Simulation summary

Q: What does r2SCAN meta-GGA give for cubic Mo$_{7}$Tc (Im-3m) (spin-orbit: if heavy)?
A: The 300 K resistivity of 8-nm-wide square nanowires from r2SCAN, corrected for spin-orbit interaction where applicable is 23.9 μΩ-cm.

Task: estimate the a symmetry test for piezoelectricity result for monoclinic LiVO$_{3}$ (C2/c).
Answer: largest ratio of the squared effective piezoelectric coefficient e$_{31}$,f to the absolute permittivity 0.0 GPa, d$_{h}$ 0.0 pC/N, largest shear component of the piezoelectric tensor d$_{ij}$ 0.0 pC/N and maximum thickness-shear electromechanical coupling coefficient k² 0.0 %

Q: What does G0W0 from r2SCAN, with spin-orbit coupling where it matters, averaged at 300 K, over all directions give for tetragonal Mg$_{2}$SnO$_{4}$ (P4$_{1}$22) (start: r²SCAN, carriers: electrons)?
A: The mean effective mass of conduction electrons from one-shot GW is 0.34 m0.

Task: estimate the HSE06+D3 result for orthorhombic AgAlP$_{2}$S$_{6}$ (Pbca).
Answer: net magnetic moment μ 0.00 Bohr magnetons per atom

Task: estimate the r2SCAN+rVV10 result for CdSiAs2 (P-4m2).
Answer: cell volume per atom 23.7 A^3/atom

Task: estimate the AMSET without the carriers' screening of phonons (r2SCAN's bands fitted to HSE06's, with spin-orbit coupling) result for orthorhombic ScGeSbTe$_{4}$ (Pnma).
Answer: AMSET-calculated hole mobility μ$_{h}$ at 900 K 6 cm2/V·s, p-type PF_max (AMSET, 900 K) 5.5 μW/(cm K²), p-type Seebeck coefficient S (10¹⁹ cm⁻³, 900 K, AMSET) 259 uV/K, p-type zT_max at 900 K for an assumed κ$_{lat}$ 0.39, hole mobility μ$_{h}$ at 900 K along the second-highest-mobility axis (AMSET) 3 cm2/V·s and inverse hole lifetime due to polar phonons in the impurity-free crystal at 900 K 237.7 per ps

Q: What does r2SCAN meta-GGA give for La2BiO2 (I4/mmm)?
A: The transparency bandwidth above the lowest plasmon energy is 0.62 eV, the width of the energy window where the principal components of Re ε differ in sign is 1.65 eV, the C* is 28, the L* is 45, the redness (a*) is 25 and the b* color value (+ yellow, − blue) is -12.

Q: What does r2SCAN+U give for Cr4Ti5SiO18 (P-1)?
A: The cell volume per atom is 10.0 A^3/atom.

Q: What does r2SCAN+rVV10 give for triclinic V$_{7}$SbO$_{20}$ (P1)?
A: The lowest optic-mode frequency ω$_{opt}$,min is 46 cm-1.

Q: What does r2SCAN+rVV10 give for orthorhombic Rb$_{2}$PtSe$_{2}$ (Immm)?
A: The cell volume per atom is 28.8 A^3/atom.

Task: estimate the HSE06 hybrid DFT result for monoclinic Sc$_{3}$Ge$_{2}$SbTe$_{8}$ (Cm).
Answer: calculated min. direct gap 1.21 eV and bandgap calculated with spin–orbit coupling (SOC) 1.12 eV

Task: estimate the PBEsol, Reuss's bound at 300 K result for orthorhombic Ti$_{2}$NiB$_{2}$ (Cmmm).
Answer: bulk modulus in the Reuss approximation at 300 K calculated with the PBEsol functional 209.7 GPa

Q: What does r2SCAN meta-GGA give for a (20-1)-oriented monoclinic NdCrOS$_{2}$ surface (C2/m)?
A: The E$_{surf}$ is 1.19 J/m^2.

Q: What does r2SCAN+rVV10 give for the (01-12) surface of SiSF8 (R3) (remark: may be polar)?
A: The E$_{surf}$ is 0.18 J/m^2.

Task: estimate the strained cells' stresses (r2SCAN) result for AgGaTeS (Pna21) (temperature: 900, bands: hse06, carriers: electrons, doping: 19).
Answer: longitudinal modulus M passed to AMSET 80 GPa

Q: What does r2SCAN meta-GGA give for a (321)-oriented cubic Rb$_{4}$ZnGa$_{12}$Sb$_{4}$P$_{6}$ surface (I-43m) (remark: may be polar)?
A: The E$_{surf}$ is 0.64 J/m^2.

Q: What does anisotropic Eliashberg theory in PBEsol give for tetragonal Zr$_{2}$Nb$_{4}$In (I4/mmm)?
A: The T$_{c}$ (aniso. Eliashberg) is 10.2 K.

Experimentally, BeGeN2 (Pmc21) has a band gap of 4.9 eV (powder, diffuse reflectance).
Q: What does HSEsol give for orthorhombic BeGeN$_{2}$ (Pmc2$_{1}$)?
A: The calculated bandgap is 4.95 eV.

Task: estimate the r2SCAN meta-GGA result for orthorhombic Sn$_{2}$OIF (Ama2).
Answer: calculated bandgap 1.65 eV

Task: estimate the r2SCAN meta-GGA result for CuAl2Si2As5 (P1).
Answer: formation energy from the elements -0.30 eV atom⁻¹

Task: estimate the r2SCAN+rVV10 result for monoclinic KSbSeS (Cc).
Answer: formation energy from the elements -0.82 eV atom⁻¹

Task: estimate the Boltzmann equation in r2SCAN+rVV10 result for monoclinic Mg$_{11}$HgAs$_{8}$ (Cc) (temperature: 300).
Answer: directionally averaged lattice thermal conductivity κ$_{L}$ at 300 K from the r2SCAN phonon BTE 1.00 W/mK, lattice contribution to the thermal conductivity along the least conducting axis at 300 K, calculated by solving the BTE with the r²SCAN functional 0.85 W/mK, ratio of κ$_{L}$ in the most conductive direction to that in the least conductive at 300 K (Boltzmann transport, r²SCAN) 1.37, mean phonon Γ/ω (r2SCAN+vdW, 300 K) 2.5 % and wave-like tunneling fraction of the lattice thermal conductivity at 300 K from r2SCAN with van der Waals corrections 33 %

Q: What does r2SCAN+rVV10 give for monoclinic Ba$_{2}$AuP (P2$_{1}$/m)?
A: The shear modulus G is 17 GPa and the modulus of elasticity is 45 GPa.

Q: What does r2SCAN, from the optical spectrum give for ReO2 (Pbcn) (wavelength: 1550, thickness: 10)?
A: The ħω_p (Drude) is 3.24 eV.